Computed values

crystal; space group; case; experiment; theory; volume [Å³ per atom]
intermetallic Ni₂Sn₃; P3̄m1; -; -; HSE06 hybrid DFT; 18.7
cesium zinc bismuth arsenide (CsZn₄BiAs₂); P4/mmm; under 1.5 GPa pressure; -; optB88-vdW; 24.7
Zn₃STe₂; Imm2; -; -; PET-OMAD-S (machine-learned potential); 24.8
HfTiAsP; P-6m2; -; -; r2SCAN meta-GGA; 17.5
intermetallic Co₄NbV₃; I4/mmm; -; -; r2SCAN meta-GGA; 12.0
Al₂BNP₂; Cm; -; -; r2SCAN meta-GGA; 13.9
yttrium aluminum gallium oxide (Y₄Al₃GaO₁₂); P1̄; -; -; HSE06 hybrid DFT; 10.3
NiAs-type BaO; P63/mmc; -2% biaxial strain in the (10-10) plane; -; vdW-DF2; 21.6
SrAg2Ga2; I4/mmm; -; -; revTPSS; 21.4
CuAgB₂S₄; I4̄; (100)-plane biaxial strain: +1.2%; -; r2SCAN+D4; 15.1
Cd₄SSe₃; P4̄m2; -; -; Stillinger-Weber (force field); 26.9
BeMgGe₂As₄; I4̄2m; -; -; HSE06 hybrid DFT; 22.0
Cd₂SeTe; P3m1; -; -; DFT (PBEsol); 31.1
barium indium phosphide (BaInP); P3m1; -; -; DFT (PBEsol); 30.1
SnGeSi4; I-4m2; -0.75% biaxial strain in the (001) plane; -; DFT-LDA; 21.9
Be₂Zn₃Se₃TeS; Cm; -; -; r2SCAN meta-GGA; 20.8
BeCdSeTe; Pmm2; +0.5% biaxial strain in the (100) plane; -; HISS; 25.2
Ti₂AlC MAX phase; -; -; -; r2SCAN meta-GGA; 13.9
iron oxide (FeO₂); P4₂nm; -; FeO2 (P1): volume = 14.21 Å³/atom (diffraction); MACE-MPA-0+D3(BJ) (machine-learned potential); 10.4
strontium calcium bismuth oxide (Sr₃Ca₂Bi₂O₂); P4̄m2; -; -; r2SCAN meta-GGA; 27.1
Li2CdSiSe3Te; Cm; -; -; r2SCAN meta-GGA; 25.4
cadmium mercury zinc telluride (Cd₄HgZnTe₆); P3m1; -; -; B3LYP; 36.2
Pb4ZnS3Se2; R3m; -; -; DFT (PBEsol); 24.6
intermetallic BaPdSn; P6₃/mmc; -; -; MACE-MPA-0 (machine-learned potential); 31.4